{"formula": "ZnAl2Te4", "sg": "I-4", "xc": "hybrid DFT (HSE06)", "calculated widest gap near the Fermi level [eV]": 2.549, "calculated gap between filled and empty levels [eV]": 2.549}
{"formula": "MgRb₂CsBr₅", "sg": "Immm", "xc": "DD-r2SCANH", "calculated widest gap near the Fermi level [eV]": 6.900, "calculated gap between filled and empty levels [eV]": 6.900}
{"formula": "InYO₃", "sg": "P6₃cm", "case": "Au_In, 1 of 6 replaced", "experimental value": "undoped InYO3 (P63cm): band gap = 3.8 eV (powder, diffuse reflectance edge)", "xc": "optB88-vdW", "calculated widest gap near the Fermi level [eV]": 1.111, "calculated gap between filled and empty levels [eV]": 1.111}
{"formula": "Zn₂HgTe₃", "sg": "Cc", "xc": "optB88-vdW", "calculated widest gap near the Fermi level [eV]": 0.354, "calculated gap between filled and empty levels [eV]": 0.354}
{"formula": "BiCu₂AgF₈", "sg": "I422", "case": "Cr_Cu, 1 of 4 replaced", "xc": "hybrid DFT (HSE06)", "remark": "doubtful", "calculated widest gap near the Fermi level [eV]": 1.831}
{"formula": "Cs₂GeClBr₅", "sg": "I4mm", "xc": "DFT-PBEsol", "calculated widest gap near the Fermi level [eV]": 2.584, "calculated gap between filled and empty levels [eV]": 0.855}
{"formula": "CuSr₂F₆", "sg": "Cmce", "case": "V_Cu×, 36-atom simulation cell", "xc": "hybrid DFT (HSE06)", "remark": "doubtful: the moment doesn't fit the electron count, so bands are partly filled on this k-mesh", "calculated widest gap near the Fermi level [eV]": 3.521, "calculated gap between filled and empty levels [eV]": 0.000, "net spin moment of the cell [μB]": 4, "largest spin moment on one atom [μB]": 1.190}
{"formula": "AgSrP", "sg": "P6₃/mmc", "case": "Sb_P, 1 of 8 replaced", "xc": "HSE03", "calculated widest gap near the Fermi level [eV]": 0.638, "calculated gap between filled and empty levels [eV]": 0.638}
{"formula": "Ca3CoMnO6", "sg": "R-3c", "experimental value": "Ca3CoMnO6 (R-3c): band gap = 1.73 eV (film, UV-visible absorption)", "xc": "hybrid DFT (HSE06)", "remark": "doubtful", "calculated widest gap near the Fermi level [eV]": 3.374}
{"formula": "InYSe₂", "sg": "R3m", "case": "Oᵢ×, 28-atom simulation cell", "xc": "hybrid DFT (HSE06)", "calculated widest gap near the Fermi level [eV]": 1.430, "calculated gap between filled and empty levels [eV]": 1.430}
{"formula": "K2HfH6", "sg": "P-62m", "case": "Rb substituting for K, 1 in 12", "xc": "DFT (r2SCAN)", "calculated widest gap near the Fermi level [eV]": 4.213, "calculated gap between filled and empty levels [eV]": 4.213}
{"formula": "Al₃Ga₄P₇", "sg": "Imm2", "xc": "r2SCAN+SOC", "calculated widest gap near the Fermi level [eV]": 1.887, "calculated gap between filled and empty levels [eV]": 1.887}
{"formula": "Al₄Ga₃P₄As₃", "sg": "R3m", "case": "V_Ga× (site 3 of 3), 42-atom simulation cell", "xc": "hybrid DFT (HSE06)", "remark": "doubtful: the run may have ended in a false, metastable or unconverged electronic or spin state", "calculated widest gap near the Fermi level [eV]": 0.699, "calculated gap between filled and empty levels [eV]": 0.000}
{"formula": "Zn3GeTe2F6", "sg": "C2", "case": "neutral F vacancy (site 3 of 3), 36-atom cell", "xc": "HSEsol", "calculated widest gap near the Fermi level [eV]": 1.656, "calculated gap between filled and empty levels [eV]": 1.656, "net spin moment of the cell [μB]": 1, "largest spin moment on one atom [μB]": 0.179}
{"formula": "trirutile Bi₂MgO₆", "experimental value": "optical gap = 1.61 eV (diffuse reflectance)", "xc": "HSEsol", "calculated widest gap near the Fermi level [eV]": 1.323, "calculated gap between filled and empty levels [eV]": 1.323}
{"formula": "GaSc₃Y₂N₆", "sg": "C2/m", "xc": "DFT (r2SCAN)", "calculated widest gap near the Fermi level [eV]": 0.748, "calculated gap between filled and empty levels [eV]": 0.748}
{"formula": "Mn2Ga2S5", "sg": "P-3m1", "case": "neutral H interstitial, 36-atom cell", "experimental value": "undoped Mn2Ga2S5 (P-3m1): band gap = 1.58 eV (powder, diffuse reflectance)", "xc": "ωB97X", "remark": "not the ground state", "calculated widest gap near the Fermi level [eV]": 2.176, "calculated gap between filled and empty levels [eV]": 0.000, "net spin moment of the cell [μB]": 39, "largest spin moment on one atom [μB]": 4.500}
{"formula": "RhCaF₆", "sg": "R3̄", "xc": "DFT (r2SCAN)", "calculated widest gap near the Fermi level [eV]": 2.170, "calculated gap between filled and empty levels [eV]": 0.367}
{"formula": "Sr3GeO", "sg": "Pnma", "case": "S substituting for O, 1 in 8", "xc": "DFT (r2SCAN)", "calculated widest gap near the Fermi level [eV]": 0.883, "calculated gap between filled and empty levels [eV]": 0.883}
{"formula": "CsRbLa2O4", "sg": "P-6m2", "xc": "r2SCAN+D3(BJ)", "calculated widest gap near the Fermi level [eV]": 3.529, "calculated gap between filled and empty levels [eV]": 3.529}
{"formula": "Y2ScInN4", "sg": "C2/m", "xc": "HLE17", "calculated widest gap near the Fermi level [eV]": 1.374, "calculated gap between filled and empty levels [eV]": 1.374}
{"formula": "Hg₅Se₃Te₂", "sg": "Cm", "case": "Bi_Hg (site 3 of 3), 1 of 15 replaced", "xc": "hybrid DFT (HSE06)", "calculated widest gap near the Fermi level [eV]": 0.306, "calculated gap between filled and empty levels [eV]": 0.000}
{"formula": "2H epsilon-GaSe", "case": "Sn_Se (site 1 of 2), 1 of 16 replaced", "experimental value": "undoped GaSe (P-6m2): band gap = 2.03 eV (300 K, quoted from Bube 1960)", "xc": "r2SCAN+D3(BJ)-ATM", "remark": "doubtful", "calculated widest gap near the Fermi level [eV]": 0.566}
{"formula": "Cd₃LiKO₄", "sg": "Cm", "case": "P_O (site 1 of 4), 1 of 12 replaced", "xc": "DD-RSH-CAM", "calculated widest gap near the Fermi level [eV]": 2.091, "calculated gap between filled and empty levels [eV]": 2.091, "net spin moment of the cell [μB]": 1, "largest spin moment on one atom [μB]": 0.475}
{"formula": "MnCs₂Cl₆", "sg": "Fm3̄m", "case": "Mnᵢ×, 36-atom simulation cell", "xc": "TASK", "calculated widest gap near the Fermi level [eV]": 0.586, "calculated gap between filled and empty levels [eV]": 0.000}
{"formula": "CuBC₄N₄", "sg": "P4̄3m", "xc": "DD-r2SCANH", "calculated widest gap near the Fermi level [eV]": 6.300, "calculated gap between filled and empty levels [eV]": 6.300}
{"formula": "Li5CuO4", "sg": "C2/m", "case": "Cd substituting for Cu, 1 in 7", "xc": "hybrid DFT (HSE06)", "calculated widest gap near the Fermi level [eV]": 1.707, "calculated gap between filled and empty levels [eV]": 1.707, "net spin moment of the cell [μB]": 1, "largest spin moment on one atom [μB]": 0.204}
{"formula": "pseudowollastonite-type SrSiO₃", "xc": "BEEF-vdW", "calculated widest gap near the Fermi level [eV]": 4.945, "calculated gap between filled and empty levels [eV]": 4.945}
{"formula": "HfS₃", "sg": "P2₁/m", "experimental value": "band gap = 1.95 eV", "xc": "SCAN", "calculated widest gap near the Fermi level [eV]": 1.410, "calculated gap between filled and empty levels [eV]": 1.410}
{"formula": "Fr2AsCl5", "sg": "I4mm", "case": "neutral Fr vacancy, 32-atom cell", "xc": "hybrid DFT (HSE06)", "calculated widest gap near the Fermi level [eV]": 3.716, "net spin moment of the cell [μB]": 1, "largest spin moment on one atom [μB]": 0.100}
{"formula": "RbCs₂OCl", "sg": "Cmcm", "case": "P_O, 1 of 6 replaced", "xc": "DFT-PBEsol", "remark": "doubtful", "calculated widest gap near the Fermi level [eV]": 0.716}
{"formula": "MgBaS₂O₈", "sg": "R3̄", "case": "Te_S, 1 of 8 replaced", "xc": "GW (G0W0 from r2SCAN)", "calculated widest gap near the Fermi level [eV]": 6.930, "calculated gap between filled and empty levels [eV]": 6.930}